Crystal	Symmetry	System	Functional	Remark	Calculated E_gap [eV]	expt.
magnesium telluride (MgTe)	R-3m	freestanding sheet, 3 layers	r2SCAN+D3(BJ)	-	2.8	bulk MgTe (phase not stated): band gap 3.49 eV
RhGa3 (100) surface	P42/mnm	12.9 Å film	hybrid DFT (HSE06)	-	0.0	-
orthorhombic silver indium selenide (010) surface	-	17.1 Å film	hybrid DFT (HSE06)	-	1.5	bulk AgInSe2 (I-42d): band gap 1.2 eV (powder, optical band gap)
Pd6AlSn2	P-62m	(10-10) surface, 12.1 Å film	SG4	-	0.0	-
V9Ir (010) surface	C2/m	6.3 Å film	r2SCAN+rVV10	-	0.0	-
AgRhAl4Cu4	P4/m	-	hybrid DFT (HSE06)	-	0.0	-
Pd6Cu5Ge (010) surface	Cmmm	18.9 Å film	BEEF-vdW	-	0.0	-
nickel monosilicide (NiSi)	Pmmn	-	DFT (PBEsol)	-	0.0	NiSi (Pnma): band gap 0 eV (metallic, no gap)
RaCa2As2 (10-11) surface	P-3m1	11.2 Å film	HISS+SOC	-	2.0	-
YbAl2Si2 (11-20) surface	P-3m1	12.4 Å film	DFT (PBEsol)	-	0.0	-
Rb2CdZn2O4	C2/m	(110) surface, 9.8 Å film	hybrid DFT (HSE06)	doubtful: the cells may differ in a second way, such as a distortion that only some of them made, so their differences needn't come from the stated change	3.1	-
CaLa2Te3	P-3m1	-	v2-sregTM	-	0.0	-